{"formula": "WMoSi4", "sg": "Cmme, No. 67", "xc": "WC", "theoretical bandgap [eV]": 0.00}
{"formula": "Cu2InGaO4", "sg": "C2/m, No. 12", "xc": "DFT-PBEsol", "mean atomic volume [Å³/atom]": 12.2}
{"formula": "B1 ZnO", "xc": "optB88-vdW", "mean atomic volume [Å³/atom]": 10.2, "observed": "ZnO (P63mc): volume = 11.90 Å³/atom (293 K, diffraction)"}
{"formula": "Sr2TiCoO6", "sg": "P4/mmm", "case": "+1.5% uniaxial strain along [001]", "xc": "CHGNet 0.3.0 (machine-learned potential)", "mean atomic volume [Å³/atom]": 11.9}